Calculated properties

Compound; Symmetry; System; Method; Remark; Computed band gap [eV]; experiment
α-cristobalite germanium(IV) oxide; P41212, #92; (001) surface, film thickness 18.0 Å; HSE06@PBE; -; 4.11; bulk GeO2 (rutile, P42/mnm): band gap 4.68 eV
GaAlPN; I212121, #24; -; revTPSS; -; 1.76; -
B4 zinc monoxide; -; (10-10) surface, film thickness 11.4 Å; HSE06; -; 2.45; bulk ZnO (P63mc): band gap 3.44 eV
α-gallium sesquioxide; -; (0001) surface, film thickness 6.7 Å; HSE06@PBE; -; 4.87; bulk Ga2O3 (α, corundum, R-3c): band gap 5.1 eV
Cu2Ag3Al; P2/m, #10; -; PBE; -; 0.00; -
Nb3S2O2; Pm, #6; -; PBEsol; -; 0.00; -
NaInTe2; I4/mcm; -; r²SCAN; -; 0.91; -
tetragonal rutile tin(IV) oxide; -; (100) surface, film thickness 4.8 Å; HSEsol; -; 3.25; bulk SnO2 (P42/mnm): band gap 3.6 eV (300 K, optical)
ordered Ga0.5Al0.5Te; P3m1, #156; freestanding sheet, 1-layer slab; PBE+D3; -; 1.82; -
MoW2O9; P-3m1; -; r²SCAN; -; 0.63; -
gold sesquioxide; Fdd2, #43; (010) surface, film thickness 6.4 Å; PBEsol; doubtful: the gap is so narrow that the bands may be crossed or inverted; 0.12; -
hexagonal lutetium sesquioxide; -; -; HSE06@PBE; -; 5.81; Lu2O3 (Ia-3): band gap 5.5 eV (optical edge)